IrZr<sub>2</sub>Sc (Immm, orthorhombic) by r²SCAN -> enthalpy of formation -0.54 eV atom⁻¹
In<sub>7</sub>Ir<sub>2</sub>La (I4/mmm, tetragonal) by r²SCAN -> 5s orbital population per In atom (occupied states) 1.1, centroid of the occupied In 5s PDOS (E<sub>F</sub> = 0) -5.53 eV, 5p orbital population per In atom (occupied states) 1.9, centroid of the occupied In 5p PDOS (E<sub>F</sub> = 0) -3.06 eV
Hg<sub>2</sub>TeS (R3m, rhombohedral) by r²SCAN+rVV10 -> Fermi-level density of states g(E<sub>F</sub>) in the presence of SOC 0.04 per eV per atom
gold(III) fluoride (P6<sub>1</sub>22, hexagonal) by r²SCAN + spin-orbit coupling -> electronic band gap at the r2SCAN+SOC level 1.92 eV
D022 zirconium trialuminide by r²SCAN -> distance between nearest aluminum atoms 2.79 Å, shortest Zr–Al distance 2.79 Å
AlRu<sub>2</sub>Si (P4/mmm, tetragonal) by r²SCAN -> lightness in the CIE L*a*b* color space 62, CIELAB red-green coordinate a* -5, CIELAB yellow-blue coordinate b* -11, C* value in CIELAB color space 12
AgYSrSe<sub>3</sub> (C2/m, monoclinic) by r²SCAN+rVV10 -> b-axis hole mass m<sub>h</sub>,b 0.24 m₀, hole effective mass m<sub>h</sub>* at 2° from [001] 0.74 m₀, hole effective mass at 2° from the normal to the bc plane 9.9 m₀
YGe<sub>2</sub> (Cm, monoclinic) by r²SCAN -> single-crystal elastic constant C46 -4.0 GPa
CuAcPbS<sub>3</sub> (P2<sub>1</sub>/m, monoclinic) by r²SCAN+rVV10 -> enthalpy of formation -1.32 eV atom⁻¹
Al<sub>2</sub>Au<sub>8</sub>Ge (C2/m, monoclinic) by r²SCAN -> enthalpy of formation -0.12 eV atom⁻¹
GaPd<sub>3</sub>La (Imma, orthorhombic) by r²SCAN -> R(450 nm) 50 %, R(550 nm) 53 %, R(633 nm) 56 %, R(650 nm) 56 %
HoTlGeBr<sub>6</sub> (P312, trigonal) by r²SCAN+rVV10 shifted to the HSE06 gap -> refractive index extrapolated to infinite wavelength 2.07, electronic part of the relative permittivity (ε<sub>el</sub>) 4.29, 589 nm refractive index 2.16, Δn(λ → ∞) 0.030, birefringence Δn at 589 nm 0.038, constringence 16
RhNi<sub>3</sub>CaC (P6/mmm, hexagonal) by r²SCAN -> calculated VBM–CBM gap 0.00 eV
InNaOS (Pmc2<sub>1</sub>, orthorhombic) by r²SCAN + spin-orbit coupling -> electronic band gap at the r2SCAN+SOC level 2.46 eV
Pt<sub>4</sub>Pd<sub>2</sub>Mg<sub>2</sub>B (I4/mmm, tetragonal) by r²SCAN -> ratio of absorption cross-section to particle volume for a small sphere suspended in water at wavelengths of 400 to 700 nm 16 μm²/μm³, ratio of absorption cross-section to particle volume for a small sphere suspended in water at wavelengths of 700 to 1350 nm 3.8 μm²/μm³
Li3CeSb2 (P-3m1) by r²SCAN -> convex hull distance ΔE<sub>hull</sub> 0.0 meV atom⁻¹, cohesive energy 3.30 eV atom⁻¹, mass density 4.90 g cm⁻³, ΔE<sub>f</sub> with SOC -0.997 eV atom⁻¹
K3NaNp2S6 (C2/m) by r²SCAN+rVV10 shifted to the HSE06 gap -> calculated onset–gap separation (E<sub>onset</sub> − E<sub>gap</sub>) 0.01 eV, E<sub>onset</sub> (direct absorption, α = 10/μm) 2.69 eV, direct optical absorption coefficient α at λ = 589 nm 0.00 per μm, η<sub>max</sub> of an ideal 0.5 μm thick solar cell (direct transitions only) 10.2 %
VTl<sub>2</sub>LiBr<sub>6</sub> (P-1, triclinic) by r²SCAN+U+rVV10 -> avg. Bader charge (Li) 0.90 e, avg. Bader charge (Tl) 0.75 e, avg. Bader charge (V) 1.62 e, avg. Bader charge (Br) -0.67 e
BiAu<sub>5</sub>Mn (P4/mmm, tetragonal) by r²SCAN -> 3d orbital population per Mn atom (occupied states) 5.4, centroid of the occupied Mn 3d PDOS (E<sub>F</sub> = 0) -3.74 eV, 5d orbital population per Au atom (occupied states) 9.7, centroid of the occupied Au 5d PDOS (E<sub>F</sub> = 0) -4.66 eV, 6s orbital population per Bi atom (occupied states) 2.0, centroid of the occupied Bi 6s PDOS (E<sub>F</sub> = 0) -11.01 eV
Sc4PS2 (Cmcm) by r²SCAN -> single-crystal elastic constant C44 30.7 GPa, single-crystal elastic constant C55 52.8 GPa, single-crystal elastic constant C66 84.6 GPa
AuIr<sub>4</sub>La<sub>2</sub>As<sub>3</sub> (P-4m2, tetragonal) by r²SCAN -> enthalpy of formation -0.73 eV atom⁻¹
Cs1 I4 In1 (P21/c) by r²SCAN+rVV10 -> single-crystal elastic constant C44 3.6 GPa, single-crystal elastic constant C55 4.6 GPa, single-crystal elastic constant C66 3.4 GPa, single-crystal elastic constant C15 3.2 GPa, single-crystal elastic constant C25 -0.5 GPa, single-crystal elastic constant C35 -2.1 GPa
VNi<sub>3</sub>Se<sub>2</sub>S<sub>2</sub> (Cmm2, orthorhombic) by HSE -> calculated VBM–CBM gap 1.37 eV
Ti<sub>5</sub>La<sub>4</sub>O<sub>2</sub>S<sub>12</sub> (Amm2, orthorhombic) by r²SCAN -> enthalpy of formation -2.23 eV atom⁻¹
MgCrPuO6 (P-31c) by r²SCAN+U -> fully spin-polarised energy range at the top of the valence band 0.99 eV, energy of the other spin channel's band edge above the conduction band minimum 1.08 eV
C<sub>16</sub>H<sub>10</sub>N<sub>4</sub>O<sub>4</sub> (P-1, triclinic) by r²SCAN+rVV10 -> 2p orbital population per N atom (occupied states) 3.5, centroid of the occupied N 2p PDOS (E<sub>VBM</sub> = 0) -2.70 eV
CoTi<sub>3</sub>Sn<sub>2</sub>P<sub>6</sub>O<sub>24</sub> (P1, triclinic) by r²SCAN+U -> avg. Bader charge (Co) 1.51 e, avg. Bader charge (Ti) 2.50 e, avg. Bader charge (Sn) 1.54 e, avg. Bader charge (P) 3.90 e, avg. Bader charge (O) -1.48 e
RhSmH<sub>6</sub> (R-3m, rhombohedral) by r²SCAN -> V/N 8.6 Å³ per atom
AuLaSb<sub>2</sub> (P4/nmm, tetragonal) by r²SCAN+rVV10 -> V/N 26.1 Å³ per atom; vs measured: volume 25.66 Å³/atom (diffraction)
In<sub>6</sub>Ag<sub>5</sub> (C2/m, monoclinic) by r²SCAN -> unscreened plasma energy of the conduction electrons 6.58 eV, minimum Drude plasma frequency over polarization directions 6.12 eV, lowest plasmon excitation energy 9.79 eV, localized surface plasmon resonance quality factor −ε<sub>1</sub>/ε<sub>2</sub> at 633 nm 2.1, solar absorptance α<sub>s</sub> (opaque) 15 %, light transmittance τ<sub>v</sub> of a 10 nm layer 23 %
Rb<sub>4</sub>AsH (C2/c, monoclinic) by r²SCAN+rVV10 -> calculated minimum direct band gap 0.73 eV
Y<sub>4</sub>AsP<sub>2</sub>S (P2/m, monoclinic) by r²SCAN -> V/N 22.9 Å³ per atom